Task: estimate the DFT-r2SCAN result for hexagonal YIr6Ge3Si (space group P-6m2, hexagonal).
Answer: volume per atom 15 Å3/atom

Task: estimate the r²SCAN+rVV10 result for AsI3 (space group P-31m).
Answer: volume per atom 37 Å3/atom
Experimentally, AsI3 (R-3) has a volume of 40.19 Å³/atom (diffraction).

Task: estimate the DFT-r2SCAN result for tetragonal Rh3AuAl4 (space group P4/mmm, tetragonal).
Answer: volume per atom 14 Å3/atom

Task: estimate the DFT-r2SCAN result for tetragonal Zr2NbPt9 (space group P4/mmm, tetragonal).
Answer: volume per atom 16 Å3/atom

Task: estimate the DFT-r2SCAN result for tetragonal PaSnN (space group P4/nmm, tetragonal).
Answer: volume per atom 20 Å3/atom

Task: estimate the r²SCAN+rVV10 result for triclinic C7H8N2OS2 (space group P-1, triclinic).
Answer: volume per atom 11 Å3/atom
As measured, it has a volume of 11.48 Å³/atom (294 K, diffraction).

Q: What does DFT-r2SCAN give for LBO (LiB3O5)?
A: The volume per atom is 9 Å3/atom.
Experimentally, LiB3O5 (Pna21) has a volume of 8.90 Å³/atom (293 K, diffraction).

Q: What does r²SCAN+rVV10 give for AuSbCl6 (space group P-1)?
A: The volume per atom is 27 Å3/atom.

Q: What does r²SCAN+rVV10 give for monoclinic Tl2HgPuSe4 (space group P2/m, monoclinic)?
A: The volume per atom is 28 Å3/atom.

Task: estimate the DFT-r2SCAN result for MgZr6N (space group P-1).
Answer: volume per atom 21 Å3/atom

Task: estimate the r²SCAN+rVV10 result for cubic Sr2AuAs (space group Fm-3m, cubic).
Answer: volume per atom 27 Å3/atom

Q: What does DFT-r2SCAN give for rhombohedral MgTi2Fe8Ga (space group R3m, rhombohedral)?
A: The volume per atom is 13 Å3/atom.

Task: estimate the r²SCAN+rVV10 result for rhombohedral PdCr3Te8 (space group R-3m, rhombohedral).
Answer: volume per atom 27 Å3/atom

Task: estimate the DFT-r2SCAN result for rhombohedral Gd2Fe17C3 (space group R-3m, rhombohedral).
Answer: volume per atom 13 Å3/atom

Q: What does DFT-r2SCAN give for cubic MgNbRhIr (space group F-43m, cubic)?
A: The volume per atom is 15 Å3/atom.

Task: estimate the DFT-r2SCAN result for TiCo4Al5 (space group P4/mmm).
Answer: volume per atom 12 Å3/atom

Q: What does r²SCAN+U give for monoclinic PbCo3(P2O7)2 (space group P2_1/c, monoclinic)?
A: The volume per atom is 12 Å3/atom.

Q: What does DFT-r2SCAN give for rhombohedral BiZn2ScO6 (space group R3, rhombohedral)?
A: The volume per atom is 12 Å3/atom.

Task: estimate the DFT-r2SCAN result for tetragonal PtAg3 (space group P4/mmm, tetragonal).
Answer: volume per atom 17 Å3/atom

Q: What does r²SCAN+U give for orthorhombic In3VF6 (space group Pnnm, orthorhombic)?
A: The volume per atom is 18 Å3/atom.

Task: estimate the r²SCAN+rVV10 result for trigonal KTbSnCl6 (space group P-31c, trigonal).
Answer: volume per atom 31 Å3/atom

Task: estimate the DFT-r2SCAN result for tetragonal Ni12Cu3Zn (space group P4/mmm, tetragonal).
Answer: volume per atom 11 Å3/atom

Q: What does DFT-r2SCAN give for Sr3Ta2O8 (space group R-3m)?
A: The volume per atom is 16 Å3/atom.

Task: estimate the DFT-r2SCAN result for tetragonal ZrIn5 (space group P4/mmm, tetragonal).
Answer: volume per atom 25 Å3/atom